When Ti7Mo (P4/mmm) is calculated with r²SCAN+SOC, the density of states within about 0.2 eV of the Fermi energy is 1.817 states/eV per atom.
We ran SevenNet-l3i5 (machine-learned potential) on BaCa2NP (P4/mmm) and found that its bulk elastic modulus is 50 GPa.
When VRu7 (Fm-3m) (on the lattice of VNi7) is calculated with HISS (remark: doubtful), the density of states within about 0.2 eV of the Fermi energy is 0.565 states/eV per atom.
We ran PBEsol+DMFT on Hf2V3N5 (P-6m2) and found that its highest long-lived on-site d-electron moment in the paramagnetic (PM) phase is 0.131 μ_B, its largest unscreened (instantaneous) d-shell local moment is 1.675 μ_B and its quasiparticle mass enhancement 1/Z is 1.127.
When aluminium chloride (AlCl3) (R-3) (at the lattice parameters of CoCl3) is calculated with HSEsol, the theoretical E_g is 6.6 eV.
When CdBe2HgSe4 (I-42m) is calculated with PET-OMat-S (machine-learned potential), the volume per atom is 23 Å³ per atom.
When Chevrel-phase Mo3Te4 (-1% uniaxial strain parallel to [0001]) is calculated with HISS, the theoretical E_g is 0.0 eV. In the lab, unstrained Mo3Te4 (hR15, R-3) shows a band gap of 0 eV (a metal, no gap).
We ran PBEsol+SOC on alpha-NiMoO4 (C2/m) (+1.6% biaxial strain in the (100) plane) and found that its magnetic moment is 0.3 μ_B/atom.
We ran PBEsol+SOC on Heusler Co2FeSi and found that its magnetic moment is 1.3 μ_B/atom. Experimentally, it has a saturation moment per atom of 1.492 μB (L2_1 Heusler, 5 K, SQUID magnetometry).
We ran MACE-MPA-0 (machine-learned potential) on La2CoGa10 (I4/mmm) and found that its lowest ω_opt(Γ) (< 0 if imaginary) is 23.23 cm-1.
When In2BiSe (R-3m) is calculated with rMS-RPBEl (remark: doubtful), the density of states within about 0.2 eV of the Fermi energy is 0.384 states/eV per atom.
We ran HSE on Nb2MoSi2 (P4/mbm) (remark: without LO-TO splitting) and found that its highest optical phonon frequency at Γ is 478 cm-1.
When Ta2W3Nb2 (R-3m) is calculated with GGA-PBEsol, the E_form is -0.1 eV/atom.
We ran HSE on Cu2ZnZrSe4 (I-42m) and found that its theoretical E_g is 1.8 eV.
We ran r²SCAN+D3(BJ) on ZrTi2Se6 (C2/m) (-1% (001) biaxial strain) and found that its volume per atom is 24 Å³ per atom.
We ran r²SCAN on Ge3Pb8C (P3m1) and found that its density of states within about 0.4 eV of the Fermi energy is 0.277 states/eV per atom.
When LaCoGa6 (P4/mmm) is calculated with BEEF-vdW, the density of states within about 0.2 eV of the Fermi energy is 0.446 states/eV per atom, the G_VRH is 40.12 GPa, the Hill-averaged Young's modulus is 102.4 GPa, the elastic tensor component C11 is 132.5 GPa, the elastic tensor component C12 is 39.43 GPa and the elastic tensor component C13 is 54.36 GPa.
When Zr2VS4Te2 (Cm) (applied [010]–[001] shear of +3%) is calculated with rev-vdW-DF2, the density of states within about 0.2 eV of the Fermi energy is 0.493 states/eV per atom, the degree of spin polarisation around E_F is 72.71 %, the maximum site-projected spin moment is 1.157 μ_B, the strain energy is 1.963 meV per atom and the shear stress component is 0.857 GPa.
When InSnCrH6 (P-6m2) is calculated with PBEsol+DMFT, the theoretical E_g is 0.0 eV.
We ran r²SCAN on MgZn3S3Se (Cm) and found that its volume per atom is 21 Å³ per atom.
We ran PET-MAD-S 1.6 (machine-learned potential) on Ta2TiMo5 (I4/mmm) (remark: without LO-TO splitting) and found that its highest optical phonon frequency at Γ is 262 cm-1.
When CrMo7 (P4/mmm) is calculated with PET-OMat-S (machine-learned potential), the volume per atom is 15 Å³ per atom.
When Ti2Mn2Co2AlGe (P-4m2) is calculated with PBEsol+DMFT, the highest long-lived on-site d-electron moment in the paramagnetic (PM) phase is 0.625 μ_B, the largest unscreened (instantaneous) d-shell local moment is 1.882 μ_B and the quasiparticle mass enhancement 1/Z is 1.489.
When Mn3Fe2IrSi6 (C2/m) is calculated with GGA-PBEsol (remark: without LO-TO splitting), the highest optical phonon frequency at Γ is 408 cm-1.